{"formula": "PbSi5GeC5", "sg": "Cm, #8", "xc": "DFT (r2SCAN)", "mean atomic volume [A^3/atom]": 13.0}
{"formula": "Sn4S5Se3", "sg": "Pm", "case": "sheet, 1 layer", "xc": "hybrid DFT (HSE06)", "computed lowest direct bandgap [eV]": 1.768, "experiment": "bulk SnS1.25Se0.75 (alloy, P-3m1): optical gap 1.71 eV (300 K, piezoreflectance)"}
{"formula": "TiSiC2", "sg": "P3m1, #156", "case": "Ti-site Ta (site 1 of 2), substitution level 1/8", "xc": "DFT (PBE)", "maximum spin magnetic moment on a single atom [μB]": 0.116}
{"formula": "SnSi3", "sg": "Fmm2", "case": "(010) surface, 19.3 Å film, hydrogen-capped", "xc": "optB88-vdW", "electron affinity (EA) [eV]": 3.95}
{"formula": "Mg2ZnO3", "sg": "P-3m1, #164", "case": "(10-10) surface plane, 10.4 Å thin film", "xc": "TPSS", "remark": "doubtful: it includes the strain energy of another functional's geometry", "specific surface energy [J m-2]": 2.72}
{"formula": "B2 CoGa", "case": "(110) surface plane, 12.2 Å thin film", "xc": "DFT (PBE)", "mean nearest-neighbour (NN) spacing [Å]": 2.465, "film thickness (nucleus to nucleus) [Å]": 10.62, "shortest nearest-neighbor distance [Å]": 2.414}
{"formula": "AlCu", "sg": "P-6m2, #187", "xc": "PET-OMat-S (machine-learned potential)", "ΔEf [eV atom⁻¹]": -0.15, "experiment": "AlCu (C2/m): formation enthalpy -9.8 kcal/mol, or -0.212 eV/atom (298 K)"}
{"formula": "Ta2AgAl5", "sg": "P4/mmm", "case": "Pt substituting for Ag, 1 in 4", "xc": "revPBE", "N(E) within ~0.4 eV of EF [states/eV per atom]": 0.458}
{"formula": "antifluorite Li2Te", "sg": "Fm-3m, #225", "xc": "PET-MAD-S 1.6+D3(BJ) (machine-learned potential)", "ΔEf [eV atom⁻¹]": -1.22, "experiment": "formation enthalpy -85 kcal/mol (298 K)"}
{"formula": "Li4MnFe3As4O16", "sg": "Pm, #6", "xc": "PBE+U", "remark": "not the ground state", "net magnetization [μB per atom]": 0.61}
{"formula": "Cu3Al2", "case": "(001) film, ~10 Å thick ({103} of the parent tetragonal lattice)", "xc": "DFT-LDA", "N(E) within ~0.2 eV of EF [states/eV per atom]": 0.317}
{"formula": "H2InCrO4", "sg": "Pm, #6", "case": "neutral missing In atom, supercell of 32 atoms", "xc": "DFT (PBE)", "total spin magnetic moment of the cell [μB]": 8.999, "maximum spin magnetic moment on a single atom [μB]": 2.467}
{"formula": "HfZrN2", "sg": "P4/mmm, #123", "case": "(110) surface plane, 9.1 Å thin film", "xc": "PET-OMAD-S (machine-learned potential)", "specific surface energy [J m-2]": 1.41}
{"formula": "Ge2Sn3SiN8", "sg": "Pm, #6", "case": "N-site C (site 3 of 8), 6.25% C doping", "xc": "DFT (PBE)", "total spin magnetic moment of the cell [μB]": 0.999, "maximum spin magnetic moment on a single atom [μB]": 0.383}
{"formula": "Au2Cu2InSn", "sg": "I4mm, #107", "case": "(100) surface plane, 4.0 Å thin film", "xc": "DFT (PBEsol)", "N(E) within ~0.2 eV of EF [states/eV per atom]": 0.450}
{"formula": "SnGeSi4O12", "sg": "C2", "xc": "SevenNet-0 (machine-learned potential)", "mean atomic volume [A^3/atom]": 14.3}
{"formula": "GeSi5N8", "sg": "Pm, #6", "case": "neutral antisite Ge on the Si sublattice (site 2 of 5), 28-atom simulation cell, with respect to the elemental phases", "xc": "PET-OMat-S (machine-learned potential)", "formation energy [eV]": 2.65}
{"formula": "Ga4Se3S", "sg": "P3m1, #156", "case": "neutral missing Se atom (site 3 of 3), (0001) biaxial strain ε = -2.4%, 32-atom cell, relative to the pure elements", "xc": "DFT-LDA", "remark": "doubtful: it includes the strain energy of another functional's geometry", "formation energy [eV]": 2.65}
{"formula": "Ge2STe", "sg": "Cm", "case": "In substituting for Ge (site 1 of 2), 1 in 18", "xc": "AM05", "computed maximum gap around the Fermi energy [eV]": 0.201, "computed energy of the lowest unoccupied state relative to the highest occupied state [eV]": 0.000}
{"formula": "GaAl4Sb5", "sg": "Imm2", "case": "(100) surface, 8.7 Å film", "xc": "SCAN", "electron affinity (EA) [eV]": 4.09}
{"formula": "NaCrSe2", "sg": "R-3m", "case": "(11-20) surface, 7.3 Å film", "xc": "DFT (r2SCAN)", "specific surface energy [J m-2]": 0.75}
{"formula": "CdHgS2", "sg": "R3m, #160", "xc": "PET-OMat-S (machine-learned potential)", "mean atomic volume [A^3/atom]": 26.6}
{"formula": "Li2PtSb", "sg": "F-43m, #216", "xc": "AM05", "N(E) within ~0.2 eV of EF [states/eV per atom]": 0.314, "mean Fermi speed [10⁵ m/s]": 8.103}
{"formula": "Pb2SSe", "sg": "P4/mmm, #123", "case": "(110) surface plane, 9.0 Å thin film", "xc": "DFT (PBEsol)", "electron affinity (EA) [eV]": 3.77}